Within r2SCAN with the coupling to phonons, orthorhombic BRh2 (space group #60) (spin-orbit: if heavy) is found to have a Sommerfeld coefficient γ in r2SCAN, with any correction for spin-orbit coupling of 8.57 mJ/(mol K²). Within HSE06, rhombohedral ordered Zr0.5Ti0.5RuRhAl (space group #160) is found to have a formation energy of -1.2 eV per atom. Within HSE06, orthorhombic Mg2SSe2Zn (space group #36) is found to have a formation energy of -1.3 eV per atom. Within HSE06, tetragonal Cu2SiSrTe4 (space group #121) is found to have a volume of 29 Å³ per atom. orthorhombic cesium lead chloride (space group #62) was studied in r2SCAN+rVV10, where its volume equals 35 Å³ per atom. Measurements on CsPbCl3 (Pm-3m) find a volume of 35.22 Å³/atom (diffraction). Within r2SCAN+rVV10, the (11-23) surface of SiS2F12 (space group R-3m) (remark: perhaps lowered by a distortion) is found to have a surface energy of 0.1 J/m². Within r2SCAN, Ca2PtO4 (space group Pbca) is found to have a volume of 13 Å³ per atom. Within r2SCAN+rVV10, cubic BiCs2RbTe3 (space group #198) is found to have a shear modulus of 5 GPa and a Young's modulus of 12 GPa.